{"formula": "cryolite-type YK₃F₆", "sg": "P2₁/c", "xc": "HSE", "calculated minimum vertical gap between the valence and conduction bands [eV]": 8.84}
{"formula": "SnIn₂Se₄", "sg": "Pnma", "xc": "HSE", "calculated minimum vertical gap between the valence and conduction bands [eV]": 1.32}
{"formula": "rock-salt CaSe", "sg": "Fm3̄m", "xc": "HSE", "calculated minimum vertical gap between the valence and conduction bands [eV]": 4.01, "calculated band gap with SOC [eV]": 2.82, "expt.": "smallest direct gap = 4.9 eV (NaCl type, single crystal, 2 K, direct gap at X point), band gap = 3.85 eV (NaCl type, single crystal, 2 K, indirect, X conduction band to Γ valence band)"}
{"formula": "CuMg2AlSe4", "sg": "I-42m", "xc": "HSE", "calculated minimum vertical gap between the valence and conduction bands [eV]": 2.72}
{"formula": "N₂S₃O₂", "sg": "C2/c", "xc": "HSE", "calculated minimum vertical gap between the valence and conduction bands [eV]": 2.30}
{"formula": "ZnCu₂GeSe₂S₂", "sg": "Pmn2₁", "xc": "HSE", "calculated minimum vertical gap between the valence and conduction bands [eV]": 1.46, "calculated band gap with SOC [eV]": 1.44, "expt.": "ZnCu2GeSe2S2 (alloy, I-4): band gap = 1.69 eV (film, external quantum efficiency edge)"}
{"formula": "Be₂BaSi₂O₇", "sg": "Pmn2₁", "xc": "HSE", "calculated minimum vertical gap between the valence and conduction bands [eV]": 7.98}
{"formula": "SnZrSe₃", "sg": "Pnma", "xc": "HSE06+D3", "calculated minimum vertical gap between the valence and conduction bands [eV]": 0.98, "calculated band gap with SOC [eV]": 0.95, "density ρ [g/cm^3]": 5.88, "energy relative to the most stable decomposition products [meV atom⁻¹]": 10, "expt.": "band gap = 1.0 eV (orthorhombic needle-like phase, single crystal, 300 K, spectroscopic ellipsometry), band gap = 1.07 eV (orthorhombic needle-like phase, powder, diffuse reflectance)"}
{"formula": "Bi₃SmO₆", "sg": "R3", "xc": "HSE", "remark": "4f levels left out", "calculated minimum vertical gap between the valence and conduction bands [eV]": 3.53, "calculated band gap with SOC [eV]": 2.98}
{"formula": "GaTeBr", "sg": "Pnnm", "xc": "HSE", "calculated minimum vertical gap between the valence and conduction bands [eV]": 2.92}
{"formula": "Ho₂Ba₃O₅Cl₂", "sg": "I4/mmm", "xc": "HSE", "remark": "4f levels left out", "calculated minimum vertical gap between the valence and conduction bands [eV]": 5.16, "calculated band gap with SOC [eV]": 5.04}
{"formula": "BiSr₂SbO₆", "sg": "R3̄", "xc": "HSE", "calculated minimum vertical gap between the valence and conduction bands [eV]": 4.09}
{"formula": "NdCrO4", "sg": "I41/amd", "xc": "HSE", "remark": "4f levels left out", "calculated minimum vertical gap between the valence and conduction bands [eV]": 1.91}
{"formula": "V₂CrLi₃O₆", "sg": "C2/m", "xc": "r2SCAN+U+rVV10", "calculated minimum vertical gap between the valence and conduction bands [eV]": 1.41}
{"formula": "Ga₂Ge₂O₇", "sg": "P2₁/c", "xc": "HSE", "calculated minimum vertical gap between the valence and conduction bands [eV]": 4.56, "calculated band gap with SOC [eV]": 4.56, "density ρ [g/cm^3]": 4.97, "energy relative to the most stable decomposition products [meV atom⁻¹]": 38}
{"formula": "C-type Y₂O₃", "xc": "HSE", "calculated minimum vertical gap between the valence and conduction bands [eV]": 5.71, "expt.": "band gap = 5.6 eV (approximate)"}